First-principles data

We ran r2SCAN+U on NaLiWF6 [C2/c, no. 15] and found that its volume is 12.8 Å³/atom.
We ran r2SCAN on ScZr3Fe8 [R3m, no. 160] and found that its volume is 14.8 Å³/atom.
We ran r2SCAN+rVV10 on IOCl [P21/c, no. 14] and found that its volume is 24.1 Å³/atom.
We ran r2SCAN+rVV10 on Ba2ThMg2Bi4 [C2/m, no. 12] and found that its volume is 35.0 Å³/atom.
We ran r2SCAN on Rb2(HF)(BF4)F [Cm] and found that its volume is 15.3 Å³/atom.
We ran r2SCAN+rVV10 on Rb2SnBrCl5 [I4mm, no. 107] and found that its volume is 28.9 Å³/atom.
When Rb3Cd2SbO6 [C2/m] is calculated with r2SCAN, the volume is 15.7 Å³/atom.
As measured, LiAlO2 (P41212) has a volume of 10.43 Å³/atom (345 K, diffraction). We ran r2SCAN on LiAlO2 [I41/amd] and found that its volume is 7.8 Å³/atom.
When VFeIr6 [P4/mmm, no. 123] is calculated with r2SCAN, the volume is 13.8 Å³/atom.
When La2AgAu3Al4 [P-4m2, no. 115] is calculated with r2SCAN, the volume is 20.9 Å³/atom.
When Na4BeBr6 [Cc, no. 9] is calculated with r2SCAN+rVV10, the volume is 29.0 Å³/atom.
When Fr2TiF5 [Pmmm, no. 47] is calculated with r2SCAN+U, the volume is 23.7 Å³/atom.
We ran r2SCAN on ZrPdCuAl [F-43m, no. 216] and found that its volume is 15.8 Å³/atom.
When C24H32Cl12N6O2Pd3 [P-1] is calculated with r2SCAN+rVV10, the volume is 11.3 Å³/atom.
In the lab, RbCoC4O4 (C2/c) shows a volume of 19.09 Å³/atom (diffraction). When RbCoC4O4 [C2/c, no. 15] is calculated with r2SCAN, the volume is 19.1 Å³/atom.
When La2Ni3PdGa2 [P3m1, no. 156] is calculated with r2SCAN, the volume is 18.9 Å³/atom.
We ran r2SCAN on Ti3Mo2Pt [Cmmm, no. 65] and found that its volume is 15.5 Å³/atom.
We ran r2SCAN on Ca5RhPd4 [P4/mmm, no. 123] and found that its volume is 21.0 Å³/atom.
We ran r2SCAN on Sr2YRhO6 [Fm-3m] and found that its volume is 13.8 Å³/atom.
We ran r2SCAN on CaHgCdF6 [P42nm, no. 102] and found that its volume is 15.9 Å³/atom.
In experiments on Na2HP3O9 (P-1), the volume is 12.55 Å³/atom (diffraction). We ran r2SCAN on Na2HP3O9 [P-1, no. 2] and found that its volume is 12.4 Å³/atom.
We ran r2SCAN+U+rVV10 on In4CrBr7 [C2/m] and found that its volume is 30.0 Å³/atom.
In the lab, Y3ReO8 (P21/c) shows a volume of 12.09 Å³/atom (diffraction). We ran r2SCAN on Y3ReO8 [P21/c, no. 14] and found that its volume is 12.1 Å³/atom.
We ran r2SCAN on K2MgRh2O6 [R-3, no. 148] and found that its volume is 13.5 Å³/atom.
When NaInBr3 [R3, no. 146] is calculated with r2SCAN+rVV10, the volume is 31.2 Å³/atom.
Experimentally, C9H4OF4 (P1) has a volume of 11.08 Å³/atom (120 K, diffraction). When C9H4OF4 [P1, no. 1] is calculated with r2SCAN+rVV10, the volume is 10.3 Å³/atom.
In the lab, Ni2CuSn (Fm-3m) shows a volume of 13.05 Å³/atom (diffraction). When Ni2CuSn [Pmmn, no. 59] is calculated with r2SCAN, the volume is 12.9 Å³/atom.
We ran r2SCAN on Mg4IrCu [I422, no. 97] and found that its volume is 18.0 Å³/atom.
We ran r2SCAN on Zr6ON [R32, no. 155] and found that its volume is 18.1 Å³/atom.
We ran r2SCAN+U on Li2FeSnO4 [C2/c, no. 15] and found that its volume is 10.2 Å³/atom.
When La3PdGa3 [C2/m] is calculated with r2SCAN, the volume is 25.9 Å³/atom.
When Cs3Rb3Zn2O5 [Cm] is calculated with r2SCAN, the volume is 23.9 Å³/atom.